AgLaO2 (space group R-3m)
functional: r2SCAN
me*: 0.77 mₑ

NbTaAsP (space group Pmn2_1), (2+2) SL
functional: MACE-MPA-0 (machine-learned potential)
formation enthalpy: -0.7 eV atom⁻¹

Zn4TeSSe2 (space group P3m1), 3 + 3 superlattice
functional: Stillinger-Weber (force field)
cell volume per atom: 24 Å3/atom

Ni2FeMnGe2 (space group P-3m1), (1+1) SL
functional: optB86b-vdW
magnetization M: 0.8 μ_B/atom

PbP (space group P-3m1)
functional: PBE
ρ: 6.532 g/cm^3
mean nearest-neighbour (NN) spacing: 2.472 Å
a-axis lattice constant: 4.291 Å
lattice parameter c: 7.593 Å
average nearest-neighbor distance around Pb (CN = 3): 2.777 Å

W4NbTa (space group Cmme), (2+2) SL
functional: PBEsol
density of states N(E) averaged over approximately EF ± 0.4 eV: 0.496 states/eV per atom

PtCs2C2 (space group P-3m1)
functional: HSE06@PBE
calculated energy band gap: 2.0 eV

MoTiSiGe (space group P3m1), (3+3) SL
functional: r2SCAN
ρ: 6.589 g/cm^3
mean nearest-neighbour (NN) spacing: 2.591 Å
a-axis lattice constant: 3.012 Å
lattice parameter c: 23.53 Å
average nearest-neighbor distance around Ge (CN = 12): 2.835 Å
average nearest-neighbor distance around Si (CN = 12): 2.798 Å

Al2ZnNa6 (space group C2/m)
functional: PBE
formation enthalpy: 0.1 eV atom⁻¹

CdI2, sheet, two layers, turned 180°, I over a deeper I
functional: PBE+D3(BJ)
interlayer binding energy of the bilayer: 0.213 J/m^2

NiCo3 (space group Imm2)
functional: SevenNet-l3i5 (machine-learned potential)
VRH shear modulus G: 68.18 GPa
E_Hill: 178.2 GPa
largest normal-mode wavenumber at the simulation cell's Brillouin-zone center: 297.1 cm^-1
Voigt-Reuss-Hill Poisson ratio ν_VRH: 0.307
isotropic aggregate VP: 5.175 km/s
transverse sound velocity vt of the polycrystalline aggregate: 2.733 km/s

KGeSb (space group P6_3mc)
functional: r2SCAN
elastic constant C33: 45.33 GPa
elastic constant C44: 16.09 GPa
Voigt-Reuss-Hill Poisson ratio ν_VRH: 0.233
isotropic aggregate VP: 3.657 km/s
transverse sound velocity vt of the polycrystalline aggregate: 2.157 km/s
Debye temperature from elastic constants: 223.8 K

Pb4S2SeTe (space group Pm)
functional: PBEsol
remark: doubtful: the cells may differ in a second way, such as a distortion that only some of them made, so their differences needn't come from the stated change
calculated energy band gap: 0.4 eV

GaInS2, sheet, bilayer, one layer rotated by 180°, S at the hollow site
functional: PBE+D3(BJ)
interlayer binding energy of the bilayer: 0.283 J/m^2

SnTaBa2O6 (space group P4/mmm), (1+1) SL
functional: PBEsol
formation enthalpy: -2.6 eV atom⁻¹

MnFeCo (space group I4mm)
functional: PET-OMat-S (machine-learned potential)
formation enthalpy: 0.0 eV atom⁻¹

MgHgSe2 (space group P6_3mc)
functional: RPBE
me*: 0.06 mₑ

GaIn3TeSeS2 (space group P3m1), (3+3) SL
functional: r²SCAN+D3(BJ)
cell volume per atom: 28 Å3/atom

CsCl-type CsBr (space group Pm-3m)
functional: PBEsol
me*: 0.30 mₑ

Hf2LaCsO6 (space group Amm2)
functional: r2SCAN
me*: 0.65 mₑ

PbI2, sheet, bilayer, parallel stacking, I over I
functional: r²SCAN+D3(BJ)
interlayer binding energy of the bilayer: 0.096 J/m^2

PbBr2, sheet, two monolayers in the same orientation, bromine above lead
functional: optB88-vdW
interlayer binding energy of the bilayer: 0.234 J/m^2

MnP-type PtSi
functional: PBEsol
density of states N(E) averaged over approximately EF ± 0.4 eV: 0.235 states/eV per atom

CdPb3Se2S2 (space group R-3m), (4+4) SL
functional: PET-OMat-S (machine-learned potential)
formation enthalpy: -0.5 eV atom⁻¹

TaSSe, sheet, bilayer, parallel stacking, Se above a hollow site
functional: LDA
density of states N(E) averaged over approximately EF ± 0.2 eV: 0.803 states/eV per atom

AlGaIn2As2P2 (space group Pm), (2+2) SL
functional: PBEsol
average nearest-neighbor distance around P (CN = 4): 2.463 Å
average nearest-neighbor distance around As (CN = 4): 2.536 Å

Sn2Ge2SSe3 (space group Pm), (2+2) SL
functional: rev-vdW-DF2
ρ: 5.444 g/cm^3
mean nearest-neighbour (NN) spacing: 2.618 Å
a-axis lattice constant: 4.458 Å
unit cell dimension b: 3.981 Å
lattice parameter c: 11.20 Å
∠(a, c) of the conventional cell: 90.20 deg

AlWTiC (space group P6_3mc)
functional: PET-OMAD-S (machine-learned potential)
formation enthalpy: -0.5 eV atom⁻¹

cubic GaSb
functional: LDA
VRH shear modulus G: 33.53 GPa
E_Hill: 84.08 GPa
elastic constant C11: 88.28 GPa
elastic constant C12: 41.21 GPa
elastic constant C44: 42.51 GPa
Voigt-Reuss-Hill Poisson ratio ν_VRH: 0.254
observed: shear modulus 34 GPa (polycrystal, 298 K), Young's modulus 76 GPa (sphalerite), C11 88.5 GPa (cubic, 298 K), C12 41.2 GPa (302 K, ultrasonic pulse-echo), C44 43.16 GPa (298 K, ultrasonic wave velocities), Poisson's ratio 0.248 (isotropic average of measured elastic constants)

zinc blende GaAs
functional: GFN1-xTB (tight binding)
cell volume per atom: 24 Å3/atom
observed: volume 22.59 Å³/atom (diffraction)

ZnHgSeTe (space group Pmm2)
functional: PET-OMat-S+D3(BJ) (machine-learned potential)
cell volume per atom: 29 Å3/atom

WSe2, sheet, bilayer, one layer rotated by 180°, Se at the hollow site
functional: LDA
calculated minimum direct band gap: 1.728 eV